Ga₃₈As₃₃ (gallium arsenide) [P-4m2, no. 115]; r²SCAN+rVV10; volume: 22.4 Å³ per atom
Ag₂FI [Cmce, no. 64]; r²SCAN+rVV10; volume: 20.8 Å³ per atom
Al₇As₁₅Ga₈PbS [Cm, no. 8]; HSE06; volume: 23.4 Å³ per atom
intermetallic Fe₂VAl [P4/mmm, no. 123]; r²SCANh; volume: 12.8 Å³ per atom
CsCuO₁₂U₂V₂ [Pc, no. 7]; r²SCAN; volume: 17.1 Å³ per atom
CuRh₂S₂Se₂ [F-43m, no. 216]; r²SCAN; volume: 18.2 Å³ per atom
BaAl₂O₄ (barium aluminate) [P6₃/mcm, no. 193]; r²SCAN; volume: 14.5 Å³ per atom [experiment: BaAl2O4 (P6322): volume = 14.82 Å³/atom (diffraction)]
GeSiTe₂Zr₂ [P-4m2, no. 115]; r²SCAN; volume: 23.5 Å³ per atom
intermetallic Sr₂La₂Bi₃ [I2₁3, no. 199]; r²SCAN+rVV10; volume: 35.4 Å³ per atom
O₆Ra₂TeZn [Fm-3m, no. 225]; HSEsol; volume: 13.7 Å³ per atom
CsAlTe₂ (cesium aluminum telluride) [I-42d, no. 122]; r²SCAN+rVV10; volume: 38.8 Å³ per atom
Li₂ScHfN₃ (lithium scandium hafnium nitride) [P2/m, no. 10]; r²SCAN; volume: 10.3 Å³ per atom